Computed values

Q: What does DFT-HSE06 give for a two-dimensional (2D) nanosheet of In$_3$SSb$_3$Se$_2$Te$_6$ (remark: doubtful: it includes the strain energy of another functional's geometry)?
A: The mixing energy relative to isostructural InSbSeTe$_2$ and InSbSTe$_2$ sheets is -0.655 meV atom⁻¹.

Task: estimate the DFT-r2SCAN result for Ag$_2$AuMg$_3$Y$_3$ (space group Amm2, no. 38) (remark: doubtful: the cell and its end members may not have kept one structure).
Answer: excess enthalpy over a mechanical mixture of P-62m YAgMg and P-62m YAuMg -1.091 meV atom⁻¹

Q: What does DFT-PBEsol give for Ni(001) surface (film 8.7 angstroms in thickness)?
A: The electronic DOS g(E$_F$) is 1.722 states/eV per atom, the spin polarization around the Fermi energy is -81.23 % and the largest atomic spin magnetic moment is 0.758 μ_B.

Q: What does revPBE give for the (0001) surface of Rh2O3 (space group R-3c) (9.4 Å film)?
A: The E$_{vac}$ − E$_{CBM}$ is 4.36 eV.

Q: What does DFT-PBEsol give for the (100) surface of BaH2 (space group Pnma) (13.3 Å film)?
A: The ionisation energy is 4.58 eV.

Task: estimate the DFT (LDA) result for a two-dimensional (2D) nanosheet of ordered Mo$_{0.75}$W$_{0.25}$Te$_2$.
Answer: formation energy -0.21 eV per atom

Q: What does r²SCAN+rVV10 give for CTaW(11-20) surface (space group P3m1, no. 156) (film 7.7 angstroms in thickness)?
A: The theoretical band gap is 0.00 eV.

Measurements on Si0.5Ge0.5 (alloy, amorphous) find an optical gap of 1.43 eV (film, hydrogenated a-Si,Ge:H, about 50 at.% Ge, magnetron sputtered, Tauc plot).
Task: estimate the DFT-HSE06 result for zinc-blende Si$_{0.5}$Ge$_{0.5}$.
Answer: theoretical band gap 1.15 eV

Task: estimate the MACE-MPA-0 (machine-learned potential) result for a neutral Hf interstitial in Hf (space group Fm-3m) (27-atom cell, from the pure elements).
Answer: defect formation energy 4.25 eV

Q: What does DFT-PBE give for Sr2HfTiO6 (space group P4/mmm)?
A: The atomic volume is 13.3 Å3/atom.

Q: What does DFT-PBEsol give for AlN$_4$Ti$_3$ (space group P3m1, no. 156)?
A: The theoretical band gap is 0.00 eV.

Q: What does DFT-r2SCAN give for MoO$_4$Ta(001) surface (space group P2$_1$/c, no. 14) (film 9.9 angstroms in thickness) (remark: doubtful: it includes the strain energy of another functional's geometry)?
A: The surface energy σ is 1.16 J/m2.

Experiment gives BiNa3 (P63/mmc) a formation enthalpy of -45.5 kcal/mol (hexagonal, 298 K).
Task: estimate the DFT-PBEsol result for hexagonal BiNa$_3$ (space group P6$_3$/mmc, no. 194).
Answer: formation energy -0.38 eV per atom

As measured, undoped WMoS4 (alloy, P63/mmc) has a band gap of 1.4 eV (photoluminescence at ambient conditions).
Q: What does rev-vdW-DF2 give for V substituting for Mo in WMoS4 (space group P-6m2) (1 in 4)?
A: The theoretical max. energy gap near E$_F$ is 0.765 eV and the theoretical HOMO-LUMO gap is 0.000 eV.

Q: What does DFT (LDA) give for IrSSb(100) surface (space group Pmn2$_1$, no. 31) (film 3.8 angstroms in thickness)?
A: The E$_{vac}$ − E$_{CBM}$ is 4.70 eV.

In the lab, CdCl2 (R-3m) shows a band gap of 6.4 eV (single crystal, near-normal-incidence reflectance).
Q: What does PBE0@PBE give for CdCl$_2$ (space group P-4m2, no. 115)?
A: The theoretical direct gap E$_g$,dir is 5.032 eV.